Simulation summary

Within r²SCAN, SrCaRu$_2$P$_2$ in Imma, No. 74 is found to have a V/N of 23.0 Å³ per atom. Within r²SCAN-L, MgZr$_3$Ti$_2$ in P4/mmm, No. 123 is found to have a V/N of 21.2 Å³ per atom. In3GaAs2Sb2 in Cm was studied in HSE06, where its V/N equals 30.1 Å³ per atom. Pd$_6$Ag$_3$AuSn$_2$ in Cm, No. 8 was studied in MACE-MPA-0 (machine-learned potential), where its V/N equals 17.0 Å³ per atom. Within PET-OMat-S (machine-learned potential), MgCo$_3$Al$_2$ in P4/mmm, No. 123 is found to have a V/N of 12.3 Å³ per atom. Within PET-OMat-S (machine-learned potential), Ti$_5$Co in P4/mmm, No. 123 is found to have a V/N of 15.8 Å³ per atom. Within r²SCAN+SOC, B$_5$Bi$_2$As$_2$Sb in R3m, No. 160 (-1% (0001) biaxial strain) is found to have a V/N of 17.0 Å³ per atom. Hf$_6$NiGa$_2$ in P$\bar{6}$2m, No. 189 was studied in BEEF-vdW, where its V/N equals 19.4 Å³ per atom. Within r²SCAN, Hg$_2$ZnSSe$_2$ in Imm2, No. 44 is found to have a V/N of 25.8 Å³ per atom. Within r²SCAN, HfNiC in P$\bar{6}$2m, No. 189 is found to have a V/N of 11.1 Å³ per atom. La$_2$InCuSi$_2$ in P$\bar{6}$m2, No. 187 was studied in GGA-PBEsol, where its V/N equals 22.7 Å³ per atom. In$_2$Ga$_6$Se$_7$S in P3m1, No. 156 (+1% (0001) biaxial strain) was studied in PET-MAD-S 1.6+D3(BJ) (machine-learned potential), where its V/N equals 25.5 Å³ per atom. MoPtAl$_2$ in P4/mmm, No. 123 (-1% (001) biaxial strain) was studied in GGA-PBEsol, where its V/N equals 14.4 Å³ per atom. Within vdW-DF-cx, Hf$_3$ZrSn$_2$ in P$\bar{4}$m2, No. 115 is found to have a V/N of 22.0 Å³ per atom. TiIrAl$_5$ in P4/mmm, No. 123 was studied in r²SCAN, where its V/N equals 16.1 Å³ per atom. Ta$_3$Ru in Fm$\bar{3}$m, No. 225 was studied in r²SCAN, where its V/N equals 16.6 Å³ per atom. MnCo$_2$Al$_3$ in P4/mmm, No. 123 was studied in PET-OMat-S (machine-learned potential), where its V/N equals 12.1 Å³ per atom. Within PET-OMat-S (machine-learned potential), Mn2Ge in I4/mmm is found to have a V/N of 13.5 Å³ per atom. Within r²SCAN+D3(BJ), Sb$_4$S$_3$SeTe$_2$ in R3m, No. 160 is found to have a V/N of 27.3 Å³ per atom. Y$_2$H$_2$O$_2$SeS in Pm, No. 6 was studied in r²SCAN, where its V/N equals 18.1 Å³ per atom. Within HSE06, HfTiRh$_2$As$_2$ in P$\bar{4}$m2, No. 115 is found to have a V/N of 17.4 Å³ per atom. SnPtS2Se2 in P-6m2 was studied in SCAN+rVV10, where its V/N equals 21.9 Å³ per atom. In$_4$BiN$_3$ in P$\bar{4}$3m, No. 215 was studied in r²SCAN, where its V/N equals 20.1 Å³ per atom. Within MACE-MPA-0 (machine-learned potential), alpha-cristobalite SiO$_2$ in P4$_1$2$_1$2, No. 92 (+1% (001) biaxial strain) is found to have a V/N of 15.8 Å³ per atom. When unstrained SiO2 (P41212) is measured, the volume is 14.35 Å³/atom (diffraction).